First-principles data

CaMg2Bi2 [P-3m1, trigonal], under uniaxial strain of +1% in the [1-100] direction, other dimensions fixed | GW (G0W0 from PBEsol) | computed band gap Eg: 0.95 eV
InPS4 [I-4, tetragonal], (001) in-plane biaxial strain of -2% | PBE0@PBE | computed Eg (direct): 4.255 eV [expt.: unstrained InPS4 (I-4): band gap 3.44 eV]
Sc6VTe2 [P-62m, hexagonal] | MACE-MPA-0 (machine-learned potential) | enthalpy of formation: -0.52 eV per atom
MgBe2Zn3Se6 [P31m, trigonal] | PET-OMat-S+D3(BJ) (machine-learned potential) | enthalpy of formation: -0.77 eV per atom
wurtzite aluminum nitride, uniaxial strain ∥ [11-20]: -2.25% | PBEsol | E(ε) − E(0): 5.601 meV per atom | uniaxial stress σ (positive in tension): -7.383 GPa
Sr2SnTiO6 [I4/m, tetragonal] | PBEsol | density ρ: 5.831 g/cc | nearest-neighbor distance averaged over all atoms: 2.089 Å | a: 5.576 Å | lattice constant c: 8.020 Å | mean distance d_avg of the 6 nearest atoms from the Sn site: 2.052 Å
LaCuOS [P4/nmm] | PBEsol | atomic volume: 16.2 Å³/atom [expt.: volume 17.00 Å³/atom (diffraction)]
Mg3Cd4SeTe6 [Cm, monoclinic], (001) in-plane biaxial strain of +1% | PBEsol+D3 | atomic volume: 31.9 Å³/atom
NaLiS2 [P63/mmc] | LDA | enthalpy of formation: -1.03 eV per atom
In3AlN4 [Cmmm, orthorhombic] | r²SCAN | lowest optical-branch frequency at the BZ center (negative for an imaginary mode): 104.5 cm-1
ZrTi2N3 [P-3m1, trigonal], uniaxial strain ∥ [0001]: -1.5% | PBE | a: 3.105 Å | lattice constant c: 7.452 Å | density ρ: 6.109 g/cc | nearest-neighbor distance averaged over all atoms: 2.165 Å | smallest first-neighbour distance of nitrogen: 2.145 Å | longest N–X distance (X = first-shell neighbor): 2.250 Å
IrPtGeSi [Pm] | MACE-MPA-0 (machine-learned potential) | enthalpy of formation: -0.55 eV per atom